DFT results

Q: What does HISS give for the (110) surface of CuPt$_{2}$Co$_{2}$ (space group Imm2) (thickness t = 4.3 Å) (remark: doubtful: the run may have ended in a false, metastable or unconverged electronic or spin state)?
A: The net magnetization is 1.00 μ_B/atom.

Task: estimate the HSE result for the (110) surface of Fe2AlSi (space group P4/mmm) (3.9 Å film).
Answer: net magnetization 1.34 μ_B/atom

Task: estimate the GGA-PBEsol result for Ni$_{7}$PdFe$_{4}$ (space group Cmmm).
Answer: net magnetization 1.24 μ_B/atom

Q: What does GGA-PBEsol give for the (110) surface of Co$_{2}$NbMg (space group Fm$\bar{3}$m) (thickness t = 10.6 Å)?
A: The net magnetization is 0.00 μ_B/atom.

Task: estimate the r²SCAN result for the (110) surface of V$_{2}$Ga$_{2}$O$_{7}$ (space group C2/m) (thickness t = 9.7 Å).
Answer: net magnetization 0.18 μ_B/atom

Q: What does r²SCAN give for the (010) surface of BiMnCuSe$_{3}$ (space group P2$_{1}$/m) (thickness t = 3.9 Å) (remark: not the ground state)?
A: The net magnetization is 0.83 μ_B/atom.

Task: estimate the GGA-PBEsol result for the (010) surface of Fe2CoNi3 (space group Cmmm) (5.2 Å film).
Answer: net magnetization 1.63 μ_B/atom

Task: estimate the r²SCAN result for Ga$_{8}$Ir$_{4}$FeMn (space group C2/m).
Answer: net magnetization 0.42 μ_B/atom

Q: What does HSE12s give for a (101) film of Ti3RuZn2 (about 9 Å thick ({310} on the underlying cubic axes), with Zr for the outermost Ti)?
A: The net magnetization is 0.17 μ_B/atom.

Q: What does r²SCAN give for the (11$\bar{2}$0) surface of Co$_{2}$Mn$_{2}$SiGe (space group P$\bar{6}$m2) (thickness t = 7.9 Å)?
A: The net magnetization is 1.39 μ_B/atom.

Task: estimate the HSE result for the (010) surface of Al$_{4}$Co$_{2}$Ru$_{3}$Ta (space group Amm2) (thickness t = 8.4 Å).
Answer: net magnetization 0.20 μ_B/atom

Q: What does r²SCAN give for Fe$_{5}$Si (space group P2/m)?
A: The net magnetization is 1.93 μ_B/atom.

Task: estimate the HSE12s result for Fe$_{10}$PtMn (space group P1) (remark: doubtful: this method may have relaxed the cell to another structure than the given one).
Answer: net magnetization 3.09 μ_B/atom

Task: estimate the r²SCAN result for the (110) surface of GaNiPtRh (space group F$\bar{4}$3m) (thickness t = 8.4 Å).
Answer: net magnetization 0.39 μ_B/atom

Task: estimate the r²SCAN result for the (11$\bar{2}$0) surface of Cu$_{3}$Co$_{4}$ (space group R$\bar{3}$m) (thickness t = 3.7 Å).
Answer: net magnetization 1.11 μ_B/atom

Q: What does BEEF-vdW give for AgCuPd$_{6}$Fe$_{2}$ (space group Cm)?
A: The net magnetization is 0.73 μ_B/atom.

Task: estimate the PBEsol+SOC result for EuSe2 (space group Immm).
Answer: net magnetization 1.99 μ_B/atom
In the lab, EuSe2 (tetragonal, I4/mcm) shows a saturation moment per atom of 2.333 μB (single crystal, in a saturating field, 2 K, isothermal magnetisation).

Task: estimate the GGA-PBEsol result for intermetallic Nd₂CuZn₄Ga₃ (space group P4̄m2, tetragonal).
Answer: net magnetization 0.70 μ_B/atom

Task: estimate the r²SCAN result for the (100) surface of Fe2Zr2CSi2 (space group C2/m) (7.9 Å film) (remark: doubtful).
Answer: net magnetization 0.18 μ_B/atom

Q: What does HISS give for the (001) surface of LaCoO3 (space group Pnma) (10.8 Å film)?
A: The net magnetization is 0.40 μ_B/atom.

Q: What does GGA-PBEsol give for the (110) surface of CrNb$_{2}$Ta$_{2}$N$_{5}$ (space group I4mm) (thickness t = 4.3 Å) (remark: not the ground state)?
A: The net magnetization is 0.11 μ_B/atom.

Q: What does r²SCAN give for a (010) film of Co5NiGa6 (about 12 Å thick ({110} on the underlying cubic axes), with Fe for the outermost Co)?
A: The net magnetization is 0.61 μ_B/atom.

Task: estimate the GAM result for Fe3CoPtNi3 (space group Pmm2).
Answer: net magnetization 1.64 μ_B/atom

Q: What does r2SCAN+rVV10 give for the (100) surface of ZnNi$_{2}$Co (space group I4/mmm) (thickness t = 3.5 Å)?
A: The net magnetization is 0.76 μ_B/atom.